Simulation summary

DFT (PBEsol) gives MgTe in P6_3mc (remark: without LO-TO splitting) a top zone-centre optical mode of 276 cm⁻¹. EAM (force field) predicts that PtNi3Cu2Al4 in P3m1 (remark: without LO-TO splitting) has a top zone-centre optical mode of 337 cm⁻¹. PET-OMAD-S (machine-learned potential) predicts that MnCo2 in P-3m1 (remark: without LO-TO splitting) has a top zone-centre optical mode of 320 cm⁻¹. SevenNet-0 (machine-learned potential) gives IrCo3Si4 in R3 (remark: without LO-TO splitting) a top zone-centre optical mode of 400 cm⁻¹. MACE-MPA-0 (machine-learned potential) predicts that Sr2LaTaAs4 in C2/m (remark: without LO-TO splitting) has a top zone-centre optical mode of 176 cm⁻¹. DFT (PBE) predicts that wurtzite BAs in P6_3mc (remark: without LO-TO splitting) has a top zone-centre optical mode of 685 cm⁻¹. When BAs (zinc blende, F-43m) is measured, the highest zone-centre phonon is 697.7 cm⁻¹ (single crystal, Raman spectroscopy). DFT (r2SCAN) predicts that ScCu2GaO4 in P-3m1 (on the lattice of ScCu2InO4) (remark: without LO-TO splitting) has a top zone-centre optical mode of 677 cm⁻¹. PET-OMat-S (machine-learned potential) gives InAl4BN6 in P3m1 (remark: without LO-TO splitting) a top zone-centre optical mode of 1124 cm⁻¹. MACE-MPA-0 (machine-learned potential) predicts that RhPtCd4 in I4/mmm (remark: without LO-TO splitting) has a top zone-centre optical mode of 190 cm⁻¹. MACE-MPA-0 (machine-learned potential) gives ScCuOSe in Pmm2 (remark: without LO-TO splitting) a top zone-centre optical mode of 424 cm⁻¹. DFT (PBEsol) predicts that CsCaHfNbO6 in F-43m (remark: without LO-TO splitting) has a top zone-centre optical mode of 833 cm⁻¹. PET-OMAD-S (machine-learned potential) gives GePbCSn in P3m1 (remark: without LO-TO splitting) a top zone-centre optical mode of 592 cm⁻¹.